Simulation summary

PdY in Cmcm was studied in r2SCAN+rVV10, where its volume per atom equals 22.0 Å^3/atom.
Within r²SCAN, Cd2Hg2PbSe5 in I-4m2 is found to have a volume per atom of 31.1 Å^3/atom.
ordered GaAs0.8Sb0.2 in Imm2 was studied in PET-OMAD-S (machine-learned potential), where its ΔHf equals -0.26 eV per atom.
LaAuTe in P4/nmm was studied in GGA-PBEsol, where its elastic stiffness c11 equals 80.22 GPa, its elastic stiffness c12 equals 59.23 GPa, its elastic stiffness c13 equals 55.08 GPa, its elastic stiffness c33 equals 82.65 GPa and its elastic stiffness c44 equals -1.21 GPa.
BeHg3S4 in I-42m was studied in PET-OMat-S (machine-learned potential), where its Hill shear modulus equals 24.09 GPa, its modulus of elasticity (Hill average) equals 63.50 GPa, its elastic stiffness c11 equals 78.55 GPa, its elastic stiffness c12 equals 47.47 GPa, its elastic stiffness c13 equals 48.58 GPa and its elastic stiffness c33 equals 77.07 GPa.
Within PET-OMAD-S (machine-learned potential), HfSnTe4 in I-4 is found to have a bulk modulus of 11 GPa.
B2 CoAl in Pm-3m was studied in r²SCAN (remark: without LO-TO splitting), where its highest optical phonon frequency at Γ equals 348 cm-1.
Within optB88-vdW, Cs2I4Se in I4/mmm is found to have a calculated bandgap of 1.34 eV.
Within vdW-DF-cx, Al6CuTa in P4/mmm (keeping the TiTaAl6 lattice) is found to have a D(E) averaged from about 0.2 eV below to about 0.2 eV above EF of 0.509 states/eV per atom.
CGa2NTa4 in P-3m1 (keeping the Ta4Al2CN lattice) was studied in vdW-DF3-opt1, where its calculated bandgap equals 0.00 eV.
RhTa5 in P4/mmm ((001) plane strained biaxially by +2%) was studied in r²SCAN, where its softest optical mode frequency at q = 0 (negative if unstable) equals 66.86 cm-1.
Ge2Se5Sn2Te3 in P1 was studied in GGA-PBEsol, where its volume per atom equals 30.6 Å^3/atom.
AlAs4GaIn2 in Pmm2 was studied in PET-MAD-S 1.6 (machine-learned potential), where its volume per atom equals 25.5 Å^3/atom.
When CdS (F-43m) is measured, the highest zone-centre phonon is 246 cm⁻¹ (film, 4.1 nm, 100 K, in situ resonant Raman). cubic CdS in F-43m (uniaxial [111] strain of +2.4%, laterally clamped) was studied in GGA-PBEsol (remark: without LO-TO splitting), where its highest optical phonon frequency at Γ equals 223 cm-1.
Within r²SCAN, RhRu3 in Pm-3m is found to have a volume per atom of 13.6 Å^3/atom.
Within MS-PBEl, AlCoCuNi in Pmmm is found to have a volume per atom of 11.4 Å^3/atom.